Simulation summary

| formula | symmetry | system | observed | method | remark | result |
|---|---|---|---|---|---|---|
| VMnGa | I4mm | on the lattice of VMnAl | - | DFT (r2SCAN) | without LO-TO splitting | highest-frequency Γ mode without LO–TO splitting 355 1/cm |
| D022 VNi3 | I4/mmm | - | - | r2SCAN-L | - | theoretical E$_{g}$ 0.0 eV |
| CaMg$_{2}$Bi$_{2}$ | P$\bar{3}$m1 | at 1 GPa | CaMg2Bi2 (P-3m1) at ambient pressure: thermal conductivity 2.9 W/(m K) (polycrystal, 302 K, less the electrons' part) | DFT-PBEsol | - | lowest optical phonon frequency at Γ (imaginary shown as negative) 57.90 1/cm; lattice thermal conductivity (κ$_{xx}$ + κ$_{yy}$ + κ$_{zz}$)/3 at 300 K 4.761 W/(m K); lattice thermal conductivity κ$_{⊥}$ (normal to c) at 300 K 4.534 W/(m K); lattice thermal conductivity in the c direction at 300 K 5.216 W/(m K); average lattice thermal conductivity of the isotopically pure crystal at 300 K 4.782 W/(m K) |
| MgHg$_{3}$SSe$_{2}$Te | Cm | +2.4% biaxial strain in the (100) plane | - | DFT (r2SCAN) | without LO-TO splitting | highest-frequency Γ mode without LO–TO splitting 304 1/cm |